First-principles data

## ordered Cd0.2Mg0.1Zn0.7Te (Pm)
LDA results
calculated band gap: 0.9 eV

## SnGeSSe (Pmc21)
rev-vdW-DF2 results
mean electron mass: 0.30 electron masses

## Sb2O3 (Pccn)
PBEsol results
volume: 16 Å³ per atom
observed: volume 16.50 Å³/atom (diffraction)

## zinc-blende gallium(III) phosphide
LDA results
energy of formation: -0.4 eV per atom
observed: formation enthalpy -24.8 kcal/mol (sphalerite, 298 K, from cell with red phosphorus, emf)

## HfTa2O6 (P-3m1)
PBEsol results
density of states within about 0.2 eV of the Fermi level: 0.283 states/eV per atom

## SnGeS2Se2 (Pm)
PBE+D3(BJ) results
remark: doubtful: the gap is so narrow that the bands may be inverted
hole mass (harmonic mean over directions): 0.549 m_e

## α-trisilicon tetranitride, Se(N) defect (site 3 of 4), 1 in 16
AM05 results
net spin moment of the cell: 1 μB
largest spin moment on one atom: 0.081 μB

## WMo2ReSe8 (Imm2), P substituting for Se (site 3 of 4), 6.25% P
PBE+D3(BJ) results
density of states within about 0.4 eV of the Fermi level: 0.217 states/eV per atom

## BiSb3Te6 (Pm), free-standing 2D crystal, 1 layer
PET-MAD-S 1.6+D3(BJ) (machine-learned potential) results
cleavage energy: 0.4 J/m²

## Zn3S2Se (Cm), neutral Zn(i) defect, under +1.2% of biaxial strain in the (11-20) plane ({110} on the underlying cubic axes), 24-atom cell, from the pure elements
r2SCAN results
remark: doubtful: it includes the strain energy of another functional's geometry
defect formation energy: 3.1 eV

## boron nitride (BN) (Fmm2), free-standing 2D crystal, 2 layers
rev-vdW-DF2 results
mean distance to the nearest neighbour: 1.449 Å
height between the outermost atoms: 3.322 Å
mean spacing of the layers: 3.321 Å

## Mg2AsCl (R3m), (11-20) surface, 10.9 Å film
PBEsol results
mean distance to the nearest neighbour: 2.568 Å
distance between the film's outermost nuclei: 8.045 Å
shortest distance between two atoms: 2.451 Å

## Hf3S4Se2, neutral V(Se) defect in a sheet, 27-atom cell
HSE06 results
remark: doubtful
electron affinity: 4.5 eV

## lithium metaborate (LiBO2) (I-42d), (1 1 0)-oriented surface, 8.9 Å film
PBE results
surface energy: 0.7 J/m²

## Cu3Au-type Ag3Au (1 1 1), 7.0 Å film
PBE results
remark: doubtful
density of states within about 0.2 eV of the Fermi level: 0.469 states/eV per atom

## ordered Ge1.5Si1.5N4 (P-6), neutral Ge(Si) defect, 28-atom cell, from the pure elements
PBEsol results
defect formation energy: 2.5 eV

## Li3Zn2SbO6 (C2/m), (010) surface, 9.0 Å film
LDA results
calculated band gap: 2.6 eV

## Pb3SiGe4 (P-43m)
PET-OMAD-S (machine-learned potential) results
shear modulus (Hill average): 16.67 GPa
Young's modulus (Hill average): 44.66 GPa
highest zone-centre vibration of the computed cell: 313.6 cm⁻¹
energy of mixing from SiGe and PbGe in the F-43m structure: 40.59 meV/atom

## ordered AlTe0.25Se0.375S0.375 (Cm), free-standing 2D crystal, 1 layer
SCAN results
remark: doubtful
electron affinity: 3.8 eV

## BeZnS2 (R3m)
PBEsol results
volume: 17 Å³ per atom

## TaWMo (I4mm), neutral Mo(W) defect, 27-atom cell, from the pure elements
rSCAN results
remark: doubtful: it includes the strain energy of another functional's geometry
defect formation energy: -0.1 eV

## SnPtSSe3 (P3m1), Sb(S) defect, 1 in 4
PBE+D3(BJ) results
substitution energy: 1.2 eV

## Zr3GeO8 (I-42m), vanadium replacing Zr (8-fold site), 1 in 6
LDA results
calculated widest gap near the Fermi level: 1.146 eV
calculated gap between filled and empty levels: 0.426 eV

## cubic LuCu5, neutral V(Lu) defect, 24-atom cell, Cu-rich
PET-MAD-S 1.6 (machine-learned potential) results
defect formation energy: 2.3 eV

## YLuN2 (P4/mmm), (110) surface, 9.5 Å film
HSE06 results
calculated band gap: 1.1 eV

## CsKBr2, (11-20) film, about 7 Å thick, with Rb for the outermost Cs
PBE0@PBE results
calculated band gap: 5.7 eV

## Cu2O (Pn-3m)
PBE results
calculated smallest direct gap: 0.407 eV
observed: band gap 2.17 eV (cuprite)

## Ru2Rh3Co3 (P3m1)
r2SCAN results
remark: doubtful: it includes the strain energy of another functional's geometry
energy of formation: 0.1 eV per atom

## hafnium orthosilicate (HfSiO4) (P21/c), (0 0 1)-oriented surface, 7.5 Å film
PBE results
ionization potential: 5.8 eV

## GeSi3C3Sn (R3m)
PBEsol results
energy of formation: 0.3 eV per atom

## zinc-blende AlAs (F-43m), (110) surface, 16.2 Å film
r2SCAN+rVV10 results
electron affinity: 4.3 eV
observed: AlAs (zincblende, F-43m): electron affinity 3.5 eV (298 K)

## TaIrSi2 (1 1 0) (Pmn21), 10.0 Å film
revPBE results
remark: doubtful: it includes the strain energy of another functional's geometry
surface energy: 1.0 J/m²